Calculated properties

DFT-HSE06 run on AlHf2Ni4Zn (No. 164), (10-10) facet, slab thickness = 3.5 Å finished: computed band gap Eg = 0.00 eV
r2SCAN+D4 run on Ag2S3 (No. 43), (100) facet, slab thickness = 6.0 Å finished: computed band gap Eg = 1.10 eV
HISS+SOC run on AgCaLaTe3 (No. 11), (010) facet, slab thickness = 4.3 Å finished: computed band gap Eg = 2.61 eV
DFT-PBEsol run on Co5Pt6W (No. 65), (010) facet, slab thickness = 11.3 Å finished: computed band gap Eg = 0.00 eV
DFT-PBEsol run on Ti2MoNi (P4/mmm), (110) surface, 8.7 Å film finished: computed band gap Eg = 0.00 eV
DFT-r2SCAN run on MgSr2Zn (No. 160), (11-20) facet, slab thickness = 4.7 Å finished: computed band gap Eg = 0.00 eV
HSE12 run on CaLa2Ru (No. 12), (100) facet, slab thickness = 6.3 Å (remark: doubtful) finished: computed band gap Eg = 0.21 eV
DFT-PBEsol run on CoPt4V5 (No. 123), (110) facet, slab thickness = 5.6 Å finished: computed band gap Eg = 0.00 eV
DFT (LDA) run on O4TiZr (No. 113), (100) facet, slab thickness = 9.4 Å finished: computed band gap Eg = 2.91 eV; vs measured: bulk O4TiZr (alloy, Pbcn): band gap = 3.65 eV (diffuse reflectance at room temperature)
HISS run on ZrTaW4 (P63mc) finished: computed band gap Eg = 0.00 eV
DFT-r2SCAN run on Fe2Co3Ni4 (C2/m) finished: computed band gap Eg = 0.00 eV
DFT-HSE06 run on AgAuIn2Ni (No. 156), (11-20) facet, slab thickness = 4.4 Å finished: computed band gap Eg = 0.00 eV
HISS run on AsIn5P2Sb2 (No. 44), (100) facet, slab thickness = 4.4 Å finished: computed band gap Eg = 2.23 eV
r2SCAN+rVV10 run on Ni2Pd2Zn3 (No. 166) finished: computed band gap Eg = 0.00 eV
DFT-HSE06 run on Gd2S3-type O3Y2, (001) facet, slab thickness = 12.8 Å finished: computed band gap Eg = 3.83 eV; vs measured: bulk O3Y2 (Ia-3): band gap = 5.8 eV
DFT-HSE06 run on GeSi2Sn2 (No. 12) (remark: doubtful) finished: computed band gap Eg = 0.31 eV